Task: estimate the r2SCAN result for Al1 Cu5 Mn1 in P4/mmm (remark: not the ground state).
Answer: formation energy from the elements 0.08 eV/atom

Q: What does RPA@r²SCAN give for Al3 B1 N6 Sc2 in R3 (remark: doubtful: it includes the strain energy of another functional's geometry)?
A: The formation energy from the elements is -1.40 eV/atom.

Task: estimate the GAM result for In7 N4 P1 Sb2 in R3m (remark: doubtful: it includes the strain energy of another functional's geometry).
Answer: formation energy from the elements 0.40 eV/atom

Task: estimate the PET-OMat-S (machine-learned potential) result for InGa3NAs3 in P3m1.
Answer: formation energy from the elements -0.04 eV/atom

Q: What does MACE-MPA-0 (machine-learned potential) give for Au12 Fe1 In3 in P4/mmm?
A: The formation energy from the elements is -0.03 eV/atom.

Q: What does PBEsol give for CoNiCu5 in Cm?
A: The formation energy from the elements is 0.08 eV/atom.

Task: estimate the SCAN result for cubic potassium hexabromostannate(IV) in Fm-3m (remark: doubtful: it includes the strain energy of another functional's geometry).
Answer: formation energy from the elements -1.45 eV/atom
In experiments on K2SnBr6 (phase not stated), the formation enthalpy is -1218 kJ/mol (298 K).

Q: What does PET-OMat-S (machine-learned potential) give for zirconium monosulfide in F-43m?
A: The formation energy from the elements is -0.97 eV/atom.

Task: estimate the AM05 result for As5 Ga3 In3 P1 in R3 (remark: doubtful: it includes the strain energy of another functional's geometry).
Answer: formation energy from the elements -0.25 eV/atom

Task: estimate the r2SCAN result for Tl1 Zr5 in Amm2.
Answer: formation energy from the elements -0.03 eV/atom

Q: What does HSE06 give for Li2LaSi2 in P4/mmm (remark: doubtful: it includes the strain energy of another functional's geometry)?
A: The formation energy from the elements is -0.45 eV/atom.

Q: What does r2SCAN give for Al1 Hf2 Li1 O6 in Pmm2?
A: The formation energy from the elements is -3.18 eV/atom.

Task: estimate the MACE-MPA-0 (machine-learned potential) result for Nb2RhCo3 in R-3m.
Answer: formation energy from the elements -0.18 eV/atom

Task: estimate the r2SCAN result for Au1 Cu1 Y4 Zn2 in Pmm2.
Answer: formation energy from the elements -0.51 eV/atom

Task: estimate the PBEsol result for Ge6 Mo2 Nb1 Pt2 in Cm.
Answer: formation energy from the elements -0.18 eV/atom

Task: estimate the BEEF-vdW result for Al5 Ni3 in Cmmm (remark: doubtful: it includes the strain energy of another functional's geometry).
Answer: formation energy from the elements -0.43 eV/atom

Q: What does HSE06 give for triniobium aluminide in P4/mmm (remark: doubtful: it includes the strain energy of another functional's geometry)?
A: The formation energy from the elements is -0.23 eV/atom.
As measured, Nb3Al (Pm-3n) has a formation enthalpy of -77 kJ/mol (powder, 298 K, Knudsen effusion vapour pressure).

Task: estimate the mBEEF result for B2 PdCu in Pm-3m (remark: doubtful: it includes the strain energy of another functional's geometry).
Answer: formation energy from the elements -0.13 eV/atom
In the lab, PdCu (Pm-3m) shows a formation enthalpy of -25.3 kJ/mol.

Task: estimate the LAK result for Hf2ZrNbO8 in P-42m.
Answer: formation energy from the elements -3.52 eV/atom

Q: What does MACE-MPA-0 (machine-learned potential) give for Ge3 Pb4 Sn1 in Cmm2 (remark: doubtful: it relaxed to a cell whose proportions differ from the given one's by over 8%)?
A: The formation energy from the elements is 0.22 eV/atom.

Task: estimate the OFR2 result for Mn2 Nb5 Ta5 in Pmm2 (Pmm2-type order, 52% pairs of dissimilar atoms) (remark: doubtful: it includes the strain energy of another functional's geometry).
Answer: formation energy from the elements 0.00 eV/atom

Task: estimate the HSE06 result for Cu1 In1 Pd4 in F-43m (remark: doubtful: it includes the strain energy of another functional's geometry).
Answer: formation energy from the elements -0.11 eV/atom

Q: What does r2SCAN give for Al1 Co2 Nb2 in Immm?
A: The formation energy from the elements is -0.19 eV/atom.

Task: estimate the RPA@r²SCAN result for As1 Au1 C2 Ta4 in P-6m2.
Answer: formation energy from the elements -0.58 eV/atom